First-principles data

compound & symmetry & case & theory & remark & cell volume per atom [Å³ per atom] & experiment \\
\hline
rock-salt YSe & Fm-3m & - & PBE & - & 24.0 & volume 23.19 Å³/atom (diffraction) \\
GeSi2O6 & C2 & - & PET-OMAD-S (machine-learned potential) & - & 13.1 & - \\
Al$_{2}$NiCu & No. 225 & - & PBE & - & 12.6 & - \\
CoNi7Si4 & P-3m1 & at 20 GPa & r²SCAN+rVV10 & - & 9.8 & - \\
Co$_{3}$NiSn$_{2}$ & No. 38 & - & PBEsol & - & 13.3 & - \\
CdSc$_{4}$Te$_{7}$ & No. 164 & - & rev-vdW-DF2 & - & 29.6 & - \\
YFeO3 & Pm-3m & - & SevenNet-0 (machine-learned potential) & - & 11.7 & YFeO3 (Pnma): volume 11.19 Å³/atom (diffraction) \\
TaWC$_{2}$ & No. 166 & -0.8% strain applied along the [1$\bar{1}$00] axis & PBE & - & 10.7 & - \\
Ru$_{3}$Cu$_{4}$Al$_{3}$ & No. 6 & - & LDA & - & 12.4 & - \\
cubic Laves phase CaPd$_{2}$ & - & - & PBE & - & 19.5 & - \\
lutetium stannate (Lu$_{2}$Sn$_{2}$O$_{7}$) & No. 12 & - & PBE & - & 16.0 & - \\
Ca3Hf3Pb2C2 & P-4m2 & - & PBEsol & - & 20.5 & - \\
Heusler MgNi$_{2}$In & No. 225 & under biaxial strain of -0.75% in the (001) plane & PBE & - & 14.8 & - \\
ordered AlSe$_{0.75}$S$_{0.25}$ & No. 156 & under biaxial strain of +0.8% in the (0001) plane & PBE+D3(BJ) & - & 24.0 & - \\
ordered Si$_{0.5}$Ge$_{0.5}$ & No. 119 & at p = 2 GPa & PBEsol & - & 16.4 & - \\
B2 NiAl & Pm-3m & -0.8% biaxial strain in the (111) plane & PBEsol & - & 11.6 & unstrained NiAl (Pm-3m): volume 11.96 Å³/atom (diffraction) \\
Ta2Nb3N5 & Cm & +1% biaxial strain in the (001) plane & PBE & - & 11.1 & - \\
Zr4W3N7 & C2/m & - & r2SCAN & - & 11.4 & - \\
MnIr$_{3}$ & No. 194 & - & MACE-MPA-0 (machine-learned potential) & not the ground state & 14.0 & - \\
NbSnS4 & P-6m2 & - & r²SCAN+rVV10 & - & 21.2 & - \\
AlBP2 & R3m & - & PET-OMat-S (machine-learned potential) & - & 16.2 & - \\
orthorhombic BTO & - & - & PBE & - & 13.5 & volume 12.87 Å³/atom (diffraction) \\
NbW$_{2}$MoS$_{8}$ & No. 25 & under biaxial strain of +2% in the (010) plane & GFN1-xTB (tight binding) & - & 17.5 & - \\
LiAg3Cl2Br2 & P4mm & -1% uniaxial strain along [100] & GFN1-xTB (tight binding) & - & 22.4 & - \\